First-principles data

r²SCAN predicts that LaPb<sub>2</sub>TaO<sub>6</sub> [I4/m, #87] has an E<sub>f</sub> of -2.47 eV/atom.
DFT-LDA predicts that IrCu<sub>2</sub>Al<sub>4</sub> [Cmmm, #65] has a density of states N(E) averaged over approximately E<sub>F</sub> ± 0.2 eV of 0.246 states/eV per atom.
GGA-PBEsol predicts that Mn<sub>4</sub>Pt<sub>2</sub>CuAg [C222, #21] (+2% (001) biaxial strain) has a lattice parameter a of 5.408 Å, a b lattice parameter of 7.897 Å, a lattice constant c of 5.259 Å, a mass density of 11.55 g/cm^3, a mean distance to the closest neighbouring atom of 2.600 Å and a shortest Ag–neighbor distance in the first coordination shell of 2.629 Å.
rev-vdW-DF2 predicts that ordered Ti<sub>0.8</sub>Zr<sub>0.2</sub>Te<sub>2</sub> [P-3m1, #164] has a calculated band gap E<sub>g</sub> of 0.00 eV.
WC gives SrIr<sub>3</sub>In<sub>2</sub> [P6/mmm, #191] a density of states N(E) averaged over approximately E<sub>F</sub> ± 0.2 eV of 0.635 states/eV per atom.
OFR2 gives Al<sub>2</sub>STe<sub>2</sub> [Imm2, #44] (remark: doubtful) a conduction-band effective mass of 0.40 m_0.
DD-r²SCANH gives LuAlH<sub>6</sub> [R-3m, #166] (external pressure of 8 GPa) a calculated lowest direct band-gap energy E<sub>dir</sub> of 4.008 eV.
GGA-PBEsol gives Si<sub>3</sub>C<sub>2</sub> [I-4m2, #119] a lattice parameter a of 2.881 Å, a lattice constant c of 27.84 Å, a mass density of 3.111 g/cm^3 and a mean distance to the closest neighbouring atom of 1.901 Å.
DFT-LDA gives Au5In2Sn2 [P-3m1] (at 1 GPa) (remark: doubtful: it relaxed to a cell whose proportions differ from the given one's by over 8%) a V/N of 20.2 Å³ per atom.
HSE gives Ba<sub>4</sub>NiAsO<sub>8</sub> [Cmmm, #65] (at the lattice parameters of Ba<sub>4</sub>NiSbO<sub>8</sub>) a calculated band gap E<sub>g</sub> of 1.29 eV.
LAK predicts that In<sub>2</sub>Ga<sub>2</sub>SeTe<sub>3</sub> [Fmm2, #42] has a calculated band gap E<sub>g</sub> of 0.00 eV.
optB88-vdW gives In<sub>3</sub>BiTe<sub>2</sub> [I4/mmm, #139] a V/N of 31.8 Å³ per atom.
GGA-PBEsol gives Fe<sub>2</sub>Co<sub>2</sub>Pd<sub>3</sub> [R3m, #160] (+0.8% (0001) biaxial strain) a density of states N(E) averaged over approximately E<sub>F</sub> ± 0.2 eV of 1.089 states/eV per atom, an electron spin polarization in an energy window around E<sub>F</sub> of -65.53 %, a maximum local spin moment of 2.850 Bohr magnetons, an energy relative to the unstrained structure of 1.037 meV per atom and a half-trace of the in-plane stress tensor (compression negative) of 1.719 GPa.
PET-OMAD-S (machine-learned potential) gives PbHg<sub>6</sub>Te<sub>7</sub> [R3m, #160] a V/N of 36.1 Å³ per atom.
r²SCAN+rVV10 predicts that Bi<sub>2</sub>Sb<sub>2</sub>Te<sub>3</sub> [R-3m, #166] has a C44 of 27.29 GPa, a Poisson's ratio from the Hill-averaged bulk and shear moduli of 0.264, a polycrystalline longitudinal elastic wave velocity v<sub>l</sub> of 2.896 km/s, a v<sub>t</sub> (polycrystal) of 1.641 km/s and a Debye temperature from elastic constants of 168.8 K.
HSE gives In<sub>2</sub>GaBP<sub>4</sub> [I-42m, #121] (at the lattice parameters of In<sub>2</sub>GaBAs<sub>4</sub>) a calculated lowest direct band-gap energy E<sub>dir</sub> of 1.036 eV.
rVV10 predicts that C<sub>3</sub>H<sub>3</sub>BrO<sub>2</sub> [Cmc2<sub>1</sub>, #36] (external pressure of 4 GPa) has a V/N of 10.1 Å³ per atom. Measurements on C3H3BrO2 (Cmc21) at ambient pressure find a volume of 12.01 Å³/atom (100 K, diffraction).
r²SCAN gives Fe<sub>5</sub>RhPt<sub>2</sub> [P3m1, #156] a net magnetization of 2.00 μB/atom.
vdW-DF2 predicts that Bi<sub>2</sub>SSe<sub>2</sub> [R3m, #160] has a calculated band gap E<sub>g</sub> of 0.55 eV.
PET-MAD-S 1.6 (machine-learned potential) gives distorted-rutile niobium dioxide [I4<sub>1</sub>/a, #88] (external pressure of 6 GPa) (remark: without LO-TO splitting) a highest-frequency Γ mode without LO–TO splitting of 778 1/cm.
r²SCAN predicts that Mg<sub>2</sub>Sn<sub>2</sub>S<sub>3</sub>Se [R-3m, #166] has an E<sub>f</sub> of -0.96 eV/atom.
GGA-PBEsol gives Pb3Hg2Se2Te3 [R3m] a V/N of 28.8 Å³ per atom.
HSE12 gives RuNiAl<sub>2</sub> [P4/mmm, #123] a bulk modulus B of 195 GPa.
GGA-PBEsol gives Sc<sub>5</sub>Ge<sub>3</sub> [P6<sub>3</sub>/mcm, #193] a V/N of 19.6 Å³ per atom.